Calculated properties

compound	space group	theory	remark	volume per atom [Å^3/atom]	expt.
KCuC2	P4/mmm	HSE06	-	23.1	KCuC2 (P42/mmc): volume = 22.92 Å³/atom (diffraction)
Ru2Ni3Al5	#65	MACE-MPA-0 (machine-learned potential)	-	12.7	-
GaAl4As4Sb	#8	optPBE-vdW	-	25.1	-
perovskite EuCrO3	-	r2SCAN	not the ground state	11.2	-
Cd5Pb3S2Se2Te4	Fmmm	PBEsol	-	26.6	-
Co2Pd3Ni	#1	PBEsol	-	12.7	-
Ru2AgCu3	Amm2	r2SCAN+SOC	-	13.4	-
K6H4ClF	#12	PBEsol	-	23.0	-